Computed values

1. MgCd3Nb4Bi4 (No. 38): r2SCAN cell volume per atom 23.1 Å3/atom
2. C3F5AuClN (P21/m): HSE06+D3 ρ 3.403 g/cm^3, average nearest-neighbour interatomic distance 1.437 Å, lattice parameter a 5.203 Å, length of lattice vector b 7.023 Å, unit-cell parameter c 10.19 Å, conventional-cell β 98.54 deg
3. TiVO4 (No. 26), biaxial ε∥ = +0.75%, (001) plane: PBEsol lattice parameter a 3.809 Å, length of lattice vector b 8.779 Å, unit-cell parameter c 5.805 Å, ρ 2.785 g/cm^3, average nearest-neighbour interatomic distance 1.822 Å, minimum first-shell coordination distance d_min of V 1.749 Å
4. Pt4Cu3Al (No. 139): OFR2 N(E) within ~0.2 eV of EF 0.392 states/eV per atom
5. Rh5Fe (No. 123), 5 GPa: PBEsol (remark: not the ground state) volumetric change -1.804 %
6. grumiplucite (HgBi2S4) (C2/m): PBEsol calculated direct gap Eg,dir 0.906 eV [measured: band gap = 1.41 eV (powder, diffuse reflectance)]
7. Cd6S2SeTe3 (No. 156), biaxial ε∥ = -0.8%, (10-10) plane: PET-MAD-S 1.6+D3(BJ) (machine-learned potential) strain energy Es 0.765 meV per atom, average in-plane stress (tensile positive) -0.510 GPa
8. AuSi2 (No. 139): HSE06 N(E) within ~0.2 eV of EF 0.403 states/eV per atom, ⟨vF⟩ 11.04 10⁵ m/s
9. FeCo2Pd (No. 156): HSEsol magnetic moment 1.91 μB per atom
10. ZrHfSnS6 (No. 156), using the ZrHfSnSe6 cell parameters: r2SCAN+rVV10 elastic stiffness coefficient c33 4.95 GPa, elastic stiffness coefficient c44 5.07 GPa, VRH Poisson's ratio 0.121
11. Ir2AlIn (P-3m1): MACE-MPA-0 (machine-learned potential) B0 199 GPa
12. NbVTi2O8 (No. 21), using the NbWTi2O8 cell parameters: r2SCAN N(E) within ~0.4 eV of EF 0.236 states/eV per atom, near-EF spin polarization 95.57 %, largest single-site spin moment (m_max) 1.669 Bohr magnetons
13. ZrPd2O6 (No. 162): r2SCAN elastic stiffness coefficient c13 175.6 GPa, elastic stiffness coefficient c33 238.0 GPa, elastic stiffness coefficient c44 131.9 GPa, VRH Poisson's ratio 0.313, polycrystalline P-wave velocity 7.236 km s⁻¹, transverse acoustic velocity vT in polycrystalline form 3.775 km s⁻¹
14. FeNi7 (No. 187): r2SCAN ΔHf -0.02 eV atom⁻¹
15. Ti3TaC2N2 (R-3m), +1.5% biaxial strain in the (10-10) plane: PBEsol N(E) within ~0.2 eV of EF 0.357 states/eV per atom, strain energy Es 8.342 meV per atom, average in-plane stress (tensile positive) 8.924 GPa
16. Sc4Hf2TlIn (No. 123): r2SCAN+SOC N(E) within ~0.4 eV of EF 0.949 states/eV per atom
17. Eu2Zn7Al (P-4m2): PBEsol largest single-site spin moment (m_max) 6.728 Bohr magnetons
18. RbICl2 (No. 194): MACE-MPA-0 (machine-learned potential) ΔHf -1.26 eV atom⁻¹ [measured: RbICl2 (Pnma): formation enthalpy = -491.3 kJ/mol, or -1.273 eV/atom (powder, reaction calorimetry with aqueous silver nitrate)]
19. La3NiAl3Ge2 (P-62m): PBEsol ΔHf -0.69 eV atom⁻¹
20. V2Mo2O7 (No. 12): PBEsol cell volume per atom 12.1 Å3/atom
21. SrPbSn2O6 (P4/nbm): revTPSS (remark: doubtful: it includes the strain energy of another functional's geometry) ΔHf -1.95 eV atom⁻¹
22. Zr5TaSiC3 (No. 156), using the Ti5TaSiC3 cell parameters: PBEsol N(E) within ~0.2 eV of EF 0.434 states/eV per atom
23. ScAgSi (No. 189): r2SCAN N(E) within ~0.2 eV of EF 0.173 states/eV per atom
24. Sc2O3 (No. 60): HSE06 ρ 4.071 g/cm^3, average nearest-neighbour interatomic distance 2.064 Å, lattice parameter a 7.727 Å, length of lattice vector b 5.324 Å, unit-cell parameter c 5.469 Å, smallest separation between any scandium atom and another atom 2.060 Å [measured: Sc2O3 (cubic, Ia-3): density = 3.86 g/cm³ (293 K)]